1. Ta₂WV₃C₆ (C2/m, No. 12), neutral antisite Ta on the vanadium sublattice (site 2 of 2), relative to the pure elements, supercell of 24 atoms: DFT (PBEsol) defect formation energy -0.17 eV
2. Sc₅PdNi₄ (P4/mmm, No. 123), (110) surface, thickness t = 8.9 Å: r2SCAN+rVV10 (remark: doubtful: it includes the strain energy of another functional's geometry) surface energy 1.56 J/m²
3. Ta₂Pd₄Au₃ (C2/m, No. 12), (100) surface, thickness t = 8.4 Å: MS1 density of states within about 0.2 eV of the Fermi level 0.429 states/eV per atom
4. HfRh6Ge3P (P-6m2): r2SCAN meta-GGA lattice constant a 7.039 Å, lattice constant c 3.757 Å
5. Ba₂HfTe₄ (P2₁/m, No. 11), neutral Hf vacancy, calculated in a cell of 28 atoms: TASK net spin moment of the cell 2 μB, largest spin moment on one atom 0.359 μB
6. Ca₂MgNi₄Sb₃ (P4̄m2, No. 115), neutral interstitial Mg, relative to the pure elements, supercell of 30 atoms: MACE-MPA-0 (machine-learned potential) defect formation energy 1.95 eV
7. TlOCl (Pmmn), sheet, 3 layers: HSEsol electron affinity 6.39 eV
8. ZrSn₃O₈ (I4̄2m, No. 121): r2SCAN meta-GGA energy of formation -2.20 eV per atom
9. TiV (P4/nmm): r2SCAN meta-GGA energy of formation 0.05 eV per atom
10. W2MoS4Te2 (Cm), sheet, 1 layer: r2SCAN+D3(BJ) (remark: doubtful) electron affinity 3.33 eV
11. YMn₂Si (R3m, No. 160), neutral Mn vacancy (site 1 of 2), calculated in a cell of 32 atoms: PBEsol+DMFT largest lasting moment of a d shell in the paramagnet 0.723 μB, largest instantaneous moment of a d shell 2.126 μB
12. Ru₂Ir₃Co₂ (C2/m, No. 12), (100) surface, thickness t = 8.7 Å: vdW-DF2 density of states within about 0.2 eV of the Fermi level 1.371 states/eV per atom, spin polarisation near the Fermi level -13.56 %, largest spin moment on one atom 1.688 μB
13. Ni2CuAl4 (Amm2), (010) surface, 5.5 Å film: DFT (PBEsol) (remark: doubtful: the cells may differ in a second way, such as a distortion that only some of them made, so their differences needn't come from the stated change) surface energy 1.85 J/m²
14. Li₄CuNBr₂ (Immm, No. 71): PET-OMAD-S (machine-learned potential) energy of formation -0.99 eV per atom
15. CaZnOS (calcium zinc oxysulfide) (P6₃mc, No. 186), (112̄0) surface, thickness t = 9.3 Å: HSEsol calculated band gap 3.90 eV [experimental value: bulk CaZnOS (P63mc): band gap 3.7 eV (experimental value quoted from Sambrook et al. 2007)]
16. Y3Rh3In2 (P63/mcm), Sn substituting for In, 1 in 8: PET-OMAD-S (machine-learned potential) substitution energy -0.28 eV
17. AuAg₂ (Immm, No. 71), (100) surface, thickness t = 10.0 Å: r2SCAN meta-GGA surface energy 1.07 J/m²
18. Y2IrGe, (010) film, about 8 Å thick (on the ordered crystal's own axes), with Co for the outermost Ir: DFT-LDA work function 3.25 eV
19. Pb₂SnS₃ (Pmmn, No. 59), (010) surface, thickness t = 12.4 Å: r2SCAN meta-GGA surface energy 0.18 J/m²
20. Y₂CI₂ (R3̄m, No. 166), ultrathin sheet, 1 monolayer: HSEsol ionization potential 5.65 eV
21. Ra₂YMoO₆ (Fm3̄m, No. 225): r2SCAN meta-GGA volume 15.2 Å³ per atom
22. CdHg₂Se₃ (Cc, No. 9): MACE-MPA-0+D3(BJ) (machine-learned potential) volume 29.5 Å³ per atom
23. Pt₅InGe (P4/mmm, No. 123), neutral In vacancy, relative to the pure elements, supercell of 28 atoms: PET-OMAD-S (machine-learned potential) defect formation energy 3.06 eV
24. ScZnCrO₄ (Imma, No. 74), neutral Zn vacancy, calculated in a cell of 28 atoms: r2SCAN+rVV10 (remark: doubtful: the cells may be in different spin or electronic states, so their differences needn't come from the stated change) largest spin moment on one atom 2.465 μB
25. In₂AlAs₃ (P3̄m1, No. 164), neutral As vacancy (next to 6 In), calculated in a cell of 24 atoms: DFT-LDA (remark: doubtful) density of states within about 0.4 eV of the Fermi level 0.374 states/eV per atom
26. YCuOSe (P4/nmm), (100) surface, 9.6 Å film: r2SCAN+D3(BJ)-ATM ionization potential 3.73 eV
27. Ba₄MgIn (P4/mmm, No. 123): SevenNet-l3i5 (machine-learned potential) energy of formation -0.23 eV per atom
28. ordered Cs₀.₄Li₀.₆I (C2/m, No. 12), (010) surface, thickness t = 9.3 Å: DFT-LDA calculated smallest direct gap 3.805 eV
29. Sr₂PdZn (R3m, No. 160), (112̄0) surface, thickness t = 4.4 Å: DFT-LDA density of states within about 0.2 eV of the Fermi level 0.364 states/eV per atom
30. CaScSe₂ (P4/nmm, No. 129), (100) surface, thickness t = 4.0 Å: HSE06 hybrid DFT work function 2.54 eV
31. TiW₂Mn (F4̄3m, No. 216): MACE-MPA-0 (machine-learned potential) longitudinal speed of sound in a polycrystal 5.471 km/s, transverse speed of sound in a polycrystal 2.787 km/s, elastic Debye temperature 377.1 K
32. YAlGe2O7 (C2), neutral Ge vacancy, 33-atom cell: HSE06 hybrid DFT mean outward shift of the defect site's first shell of neighbours 0.242 Å, largest shift of a host atom 0.455 Å